Crystal  Symmetry  Case  Theory  Remark  Result  lab value
AsOF  R-3m  -  GLLB-SC  -  calculated bandgap energy 5.62 eV  -
Cu2InAlS4  I-42m, no. 121  -4.5% uniaxial strain along [001]  HISS  -  volume per atom 19.5 A^3/atom  -
ScGa2AlN4  P2/m  -  DFT (r2SCAN)  -  shear modulus (VRH average) 145.9 GPa; VRH-averaged elastic modulus E 363.6 GPa; polycrystalline Poisson's ratio ν (Hill average) 0.246; longitudinal sound speed in the polycrystalline material 8.692 km/s; transverse elastic wave velocity in the polycrystal 5.044 km/s  -
CsKCu2Cd2S4  Cmm2, no. 35  -  DFT (r2SCAN)  doubtful: the cell and its end members may not have kept one structure  CsCuCdS2–KCuCdS2 mixing energy (Cmme endmembers as reference) 7.297 meV per atom  -
MgCdPb2As4  I-4  on the lattice of MgCdPb2P4  HSEsol+SOC  doubtful: the gap is so narrow that the bands may be crossed or inverted  calculated bandgap energy 0.13 eV  -
Ti2Si3C5  R3m, no. 160  -  DFT (r2SCAN)  -  lattice parameter a 3.163 Å; length of lattice vector c 39.48 Å; density 3.496 g/cm3; mean NN distance 1.926 Å  -
rock-salt ZnSe  -  +3% biaxial strain in the (001) plane  DFT (PBEsol)  -  electronic DOS in a window of about ±0.2 eV centered on the Fermi energy 0.356 states/eV per atom; average Fermi velocity 4.688 10⁵ m/s; energy difference ΔE with respect to the unstrained lattice 13.75 meV per atom; half-trace of the in-plane stress tensor (compression negative) 3.739 GPa  -
Co2TaSi2  I4/mmm, no. 139  -  OFR2  -  heat of formation -0.48 eV per atom  -
hexagonal La2O3  -  +1.5% uniaxial strain along [11-20]  PET-OMAD-S (machine-learned potential)  doubtful: it relaxed to a cell whose proportions differ from the given one's by over 8%  energy difference ΔE with respect to the unstrained lattice 2.864 meV per atom; axial stress under uniaxial loading (tensile positive) 3.238 GPa  -
PbSi2Ge2  Cm, no. 8  -  r2SCAN+rVV10  -  electronic DOS in a window of about ±0.2 eV centered on the Fermi energy 0.046 states/eV per atom  -
YMgLaAg  F-43m, no. 216  -  PET-MAD-S 1.6 (machine-learned potential)  -  incompressibility 44 GPa  -
TiRhAs  P-62m  -  DFT (r2SCAN)  -  heat of formation -0.92 eV per atom  -
AlSiS3  P-31m, no. 162  -  SOGGA  doubtful  average electron effective mass 0.43 m_e  -
Al2TaC3  P-3m1  -  hybrid DFT (HSE06)  -  heat of formation 0.06 eV per atom  -
TaNb2C3  P-6m2, no. 187  on the lattice of TaMo2C3  DFT (PBEsol)  -  electronic DOS in a window of about ±0.4 eV centered on the Fermi energy 0.685 states/eV per atom  -
CaCdSe2  R-3m  -  SevenNet-l3i5 (machine-learned potential)  -  min. optical phonon freq. at Γ (imag. as negative) 76.57 1/cm  -
Zn5S4Te  R3m, no. 160  -  SevenNet-0+D3(BJ) (machine-learned potential)  -  single-crystal elastic constant C44 15.63 GPa; polycrystalline Poisson's ratio ν (Hill average) 0.365; longitudinal sound speed in the polycrystalline material 4.564 km/s; transverse elastic wave velocity in the polycrystal 2.106 km/s; Debye temperature ΘD from the average sound velocity 255.5 K  -
Li2NaInCl6  R3, no. 146  -0.8% biaxial strain in the (10-10) plane  r2SCAN+D3(BJ)  -  volume per atom 21.3 A^3/atom  -
SnGe4C  I-4m2  +1.5% biaxial strain in the (001) plane  v2-sregTM  -  calculated bandgap energy 0.00 eV  -
SrYAl4  F-43m, no. 216  -1% biaxial strain in the (110) plane  PET-OMAD-S (machine-learned potential)  -  min. optical phonon freq. at Γ (imag. as negative) 129.3 1/cm  -
InGaSb2Se2Te4  Pm, no. 6  -  rVV10  -  mean separation ⟨d⟩ between indium and its 6 closest neighbors 2.993 Å; mean separation ⟨d⟩ between gallium and its 6 closest neighbors 2.934 Å  -
AlB2-type ScB2  -  -1.6% biaxial strain in the (0001) plane  hybrid DFT (HSE06)  -  volume per atom 9.7 A^3/atom  unstrained ScB2 (P6/mmm): volume 10.08 Å³/atom (diffraction)
CsLiS  R-3m, no. 166  -  PET-OMAD-S (machine-learned potential)  -  shear modulus (VRH average) 14.48 GPa; VRH-averaged elastic modulus E 33.58 GPa; single-crystal elastic constant C11 23.24 GPa; single-crystal elastic constant C12 7.09 GPa; single-crystal elastic constant C13 11.58 GPa; single-crystal elastic constant C33 54.93 GPa  -
beta-ZnMoO4  -  +3% uniaxial strain along [001], other dimensions held  MACE-MPA-0 (machine-learned potential)  without LO-TO splitting  maximum zone-center phonon frequency (no LO-TO splitting) 807 1/cm  unstrained ZnMoO4 (P2/c): highest zone-centre phonon 878 cm⁻¹ (powder, FT-Raman)
Ga3Al2P3Sb2  Imm2, no. 44  -3% biaxial strain in the (001) plane  hybrid DFT (HSE06)  -  calculated minimum direct band gap 0.935 eV  -
SrIrNiP2  I-4m2, no. 119  -  MACE-MPA-0 (machine-learned potential)  -  min. optical phonon freq. at Γ (imag. as negative) 76.61 1/cm  -
SnAu2Sb  Pm, no. 6  -  DFT (PBEsol)  without LO-TO splitting  maximum zone-center phonon frequency (no LO-TO splitting) 138 1/cm  -
TiW3S6Te2  P3m1  -  r2SCAN+D3(BJ)  without LO-TO splitting  maximum zone-center phonon frequency (no LO-TO splitting) 420 1/cm  -
WP2  Cmc21, no. 36  +2% biaxial strain in the (100) plane  MS2  -  electronic DOS in a window of about ±0.2 eV centered on the Fermi energy 0.171 states/eV per atom  -
NbCrC2  P4/mmm, no. 123  -  hybrid DFT (HSE06)  -  net magnetization 0.63 μ_B/atom  -
CaTlO6I  P312, no. 149  -  DFT (r2SCAN)  -  average electron effective mass 0.42 m_e  -
SrPtMg2Si  I4mm, no. 107  -  PET-OMAD-S (machine-learned potential)  -  shear modulus (VRH average) 27.96 GPa; VRH-averaged elastic modulus E 72.83 GPa; single-crystal elastic constant C11 93.14 GPa; single-crystal elastic constant C12 34.50 GPa; single-crystal elastic constant C13 49.38 GPa; single-crystal elastic constant C33 105.7 GPa  -